[r2SCAN] PrCoSi (No. 129): formation energy = -0.63 eV atom⁻¹
[r2SCAN+U] FeGeO3 clinopyroxene: net magnetisation per magnetic atom with non-collinear spins allowed = 0.00 Bohr magnetons
[r2SCAN] FeCo10B3 (Fm-3m): modulus of elasticity in shear = 85 GPa, elastic modulus (E) = 226 GPa
[HSE06+D3] ordered Cd0.5Zn0.5Te (No. 115): volume per atom = 30.4 Å^3/atom
[r2SCAN+U+rVV10] alpha-VO(SO4) (P4/n): volume per atom = 11.0 Å^3/atom; vs measured: volume 11.48 Å³/atom (diffraction)
[r2SCAN+U] BiNiO(AsO4) (No. 2), (1 0 0) surface plane: ionization potential (IP) = 5.92 eV
[r2SCAN+rVV10] CuAu-I-type MnPd: mass per unit volume = 9.22 g/cc, formation energy ΔEcp relative to the most competing phases = -80 meV per atom, E_coh per atom = 4.49 eV atom⁻¹, N(EF) = 0.11 per eV per atom
[r2SCAN+U] TlFeO3 (Pnma), (140) surface: surface energy σ = 1.10 J m-2
[HSE06] Ba2LaCu2TaO8 (P4/mmm): maximum local magnetic moment = 0.68 Bohr magnetons, saturation magnetic polarisation Js = 0.00 T, E(lowest non-FM order) − E(FM) = -134 meV per magnetic atom
[r2SCAN] Mn2FeAl3 (P4/mmm), (001) surface: surface energy σ = 2.25 J m-2
[r2SCAN] HgMoO4(1 1 2) slab (No. 88): surface energy σ = 0.41 J m-2
[r2SCAN+rVV10] Zn3MnS4(11-20) slab (No. 156): surface energy σ = 0.66 J m-2